zinc-blende BeS (F-43m) (+0.5% uniaxial strain along [110]) was studied in GW (G₀W₀@LDA), where its calculated minimum direct energy gap equals 7.305 eV.
LiNCO (R3m, no. 160) was studied in r²SCAN, where its calculated minimum direct energy gap equals 5.514 eV.
Within PBE0@PBE, β-Li3Sb (4.5 GPa) is found to have a calculated minimum direct energy gap of 4.202 eV. In the lab, Li3Sb (Fm-3m) shows a smallest direct gap of 3.1 eV (film, optical).
Within HSE06@PBE, zinc-blende BeSe (F-43m) (+0.75% uniaxial strain along [111]) is found to have a calculated minimum direct energy gap of 5.367 eV. As measured, unstrained BeSe (zincblende, F-43m) has a smallest direct gap of 5.5 eV (direct gap at zone centre).
Within PBE, zinc-blende GaAs (F-43m) (-0.5% uniaxial strain along [110]) is found to have a calculated minimum direct energy gap of 0.149 eV. Experimentally, unstrained GaAs (F-43m) has a band gap of 1.42 eV (300 K).
Within GW (G₀W₀@PBE), α-Li2O (2 GPa) is found to have a calculated minimum direct energy gap of 8.090 eV.
ordered Sc0.5Al0.5N (R3m, no. 160) was studied in PBEsol, where its calculated minimum direct energy gap equals 3.097 eV.
Within mBJ, BN (F-43m) (+3% uniaxial strain along [110], other dimensions held) is found to have a calculated minimum direct energy gap of 9.759 eV. In experiments on BN (hexagonal (layered), P63/mmc), the smallest direct gap is 6.42 eV (film, 300 K, photocurrent excitation spectroscopy).
Hf2N2S (P-3m1, no. 164) (12 GPa) was studied in HSE06@PBE, where its calculated minimum direct energy gap equals 2.960 eV.
Pb2SnSTe2 (P-3m1, no. 164) was studied in HSE06, where its calculated minimum direct energy gap equals 0.589 eV.
KLaS2 (R-3m, no. 166) ((0001)-plane biaxial strain: +3%) was studied in HSE06@PBE, where its calculated minimum direct energy gap equals 3.936 eV.
Within PBE, SiC (P3m1, no. 156) (2.5 GPa) is found to have a calculated minimum direct energy gap of 2.852 eV. As measured, SiC (3C, F-43m) at ambient pressure has a smallest direct gap of 6.0 eV (298 K).